Computed values

- B2AsSb [P-4m2]: PBE0 calculated band gap 2.1 eV
- Ta3Nb5 [Pmmm]: MS2 calculated band gap 0.0 eV
- Hg6S5Se [P-4m2]: HSE06+D3(BJ) calculated band gap 0.3 eV
- Y3TlZnP4 [P-43m], -0.8% biaxial strain in the (001) plane: HSE06@PBE calculated band gap 1.4 eV
- TiNbSi2 (titanium niobium silicide) [Immm], under biaxial strain of +1% in the (001) plane: PBEsol calculated band gap 0.0 eV
- ordered W0.5Mo0.5S2 [P-6m2], under biaxial strain of +1.5% in the (0001) plane: GW (G0W0 from PBE) calculated band gap 1.2 eV; vs measured: unstrained W0.5Mo0.5S2 (alloy, P63/mmc): band gap 1.4 eV (photoluminescence at ambient conditions)
- Ba2ZrSnO6 (barium zirconium tin oxide) [P4/mmm]: PBE calculated band gap 1.9 eV; vs measured: BaZr0.5Sn0.5O3 (alloy, Pm-3m): band gap 4.2 eV (UV-vis diffuse reflectance at room temperature)
- MgZn3O4 [Cm]: WC calculated band gap 1.3 eV; vs measured: MgZn3O4 (alloy, P63mc): band gap 3.83 eV (film, optical absorption)
- ZnSiCl6 [P-3]: HSE06 calculated band gap 3.0 eV
- AgRbCsAsCl6 [F-43m], fixed CsRbAgSbCl6 cell: r²SCAN calculated band gap 1.6 eV
- ordered Sb2Se0.5S0.5 [P-3m1]: LDA calculated band gap 0.0 eV
- BaZrO3 [P4mm], at 8 GPa: PBEsol calculated band gap 3.2 eV; vs measured: BaZrO3 (Pm-3m) at ambient pressure: band gap 5.1 eV (powder, UV-vis diffuse reflectance)
- CaAlGaSe4 (calcium aluminum gallium selenide) [I-4]: r²SCAN calculated band gap 3.1 eV
- InGaNAs [P3m1], +2.4% uniaxial strain along [11-20]: r²SCAN calculated band gap 0.0 eV
- ordered CaBr1.5Cl0.5 [Pm], -1.2% [001] uniaxial strain: HSE06@PBE calculated band gap 5.9 eV
- ordered In0.75Ga0.25P [Amm2], under biaxial strain of +1.5% in the (001) plane: GW (G0W0 from PBE) calculated band gap 1.1 eV; vs measured: In0.75Ga0.25P (P63mc): band gap 1.6 eV (nanostructure, 10 K, photoluminescence assigned to band-to-band emission)
- zinc-blende ZnS [F-43m]: HSE06@PBE calculated band gap 3.4 eV; vs measured: band gap 3.7 eV (295 K, optical transmission)
- arsenic triselenide, two-dimensional crystal: PBEsol calculated band gap 0.6 eV
- ordered Sn0.125Si0.875 [P-43m], +0.5% [110] uniaxial strain: GW (G0W0 from PBE) calculated band gap 0.6 eV
- TaNbO5 (tantalum niobium oxide) [Pm]: HSEsol calculated band gap 3.4 eV
- ordered Ba0.5Sr0.5HfO3 [P4/mmm], at 9 GPa: HSE06@PBE calculated band gap 5.5 eV
- ordered Ba0.5Sr0.5TiO3 [P4/mmm], fixed BaSrHf2O6 cell: PBEsol calculated band gap 1.5 eV; vs measured: Ba0.5Sr0.5TiO3 (alloy, Pm-3m): band gap 3.46 eV (film, optical absorption edge)
- Na2HgO2 (sodium mercury oxide) [I4/mmm], ε_biax = +2.4% in the (001) plane, all other strains zero: PBE calculated band gap 1.7 eV
- cubic cesium iodide: GW (G0W0 from PBE) calculated band gap 5.7 eV; vs measured: band gap 6.14 eV (at 9 K, by three-photon spectroscopy, on a single crystal)